crystal & space group & system & observed & functional & remark & result \\
\hline
CBiO₃ & R3̄m, rhombohedral & 2D sheet, 2 layers & - & r²SCAN+rVV10 & - & ionization energy 5.60 eV \\
LaNi₂SbN & Cmcm, orthorhombic & (1 0 0) surface plane, 3.8 Å film & - & r²SCAN+rVV10 & - & work function 3.13 eV \\
Fe2Co2PtNi3 & Pmm2 & neutral Fe vacancy (next to 2 Co, 6 Ni and 4 Pt), 32-atom cell & - & DFT (r2SCAN) & - & mean outward shift of the defect site's first shell of neighbours -0.024 Å; largest shift of a host atom 0.105 Å \\
MgV₂O₄ & Imma, orthorhombic & - & MgV2O4 (tetragonally distorted spinel, I-4m2): ordered moment = 0.47 μB (for V, neutron diffraction) & hybrid DFT (HSE06) & - & density of states within about 0.4 eV of the Fermi level 0.000 states/eV per atom; largest spin moment on one atom 1.687 μB \\
TaNb₂MoS₈ & P6̄m2, hexagonal & scandium atom occupying a tantalum lattice site, 1 in 4 & - & HSE06+D3(BJ) & doubtful & net spin moment of the cell 7.692 μB \\
Sc₂ZnAl₂ & P4/mbm, tetragonal & - & - & SG4 & doubtful & density of states within about 0.2 eV of the Fermi level 0.405 states/eV per atom \\
Al₄Si₄TeSe₃ & Pm, monoclinic & - & - & r²SCAN+rVV10 & doubtful & mean electron effective mass 0.71 m_e \\
Cd4HgZnTe6 & Cm & neutral Zn-on-Te antisite (site 5 of 6), 36-atom cell, from the pure elements & - & PBEsol+D3 & doubtful: it includes the strain energy of another functional's geometry & formation energy 3.40 eV \\
LaNiGe₂ & Pnma, orthorhombic & (0 0 1) surface plane, 5.2 Å film & - & r²SCAN+rVV10 & - & work function 3.70 eV \\
Zr₂RhAu₆ & C2/m, monoclinic & (0 0 1) surface plane, 12.5 Å film & - & DFT-PBEsol & - & work function 4.71 eV \\
Hf₂Zr₂TiSe₁₀ & Cm, monoclinic & - & - & HSE06+D3 & - & lattice constant a 22.98 Å; lattice constant b 3.719 Å; lattice constant c 9.010 Å; density 6.082 g/cm³; mean distance to the nearest neighbour 2.626 Å; β of the conventional cell 102.5 ° \\
tetradymite-type Bi2Te2Se & R-3m & As substituting for Bi, 1 in 14 & - & r²SCAN+D3(BJ) & - & lattice constant a 4.284 Å; lattice constant c 30.98 Å; mean distance from the doped site to its 6 nearest neighbours 2.972 Å; change in volume per atom -0.947 % \\
AgSn2Bi & P21/m & (100) surface, 7.9 Å film & - & hybrid DFT (HSE06) & doubtful: it includes the strain energy of another functional's geometry & surface energy 0.33 J/m2 \\
Cs₂RbFeF₆ & Fm3̄m, cubic & manganese atom occupying an iron lattice site, 1 in 4 & - & DFT (r2SCAN) & - & calculated widest gap near the Fermi level 1.881 eV; calculated gap between filled and empty levels 0.570 eV \\
SnGe3Si & Cm & Al substituting for Ge (site 4 of 6), 1 in 18 & - & PET-MAD-S 1.6 (machine-learned potential) & - & substitution energy -0.17 eV \\
IrPtSi & F4̄3m, cubic & (1 1 0) surface plane, 9.9 Å film & - & vdW-DF & - & work function 4.98 eV \\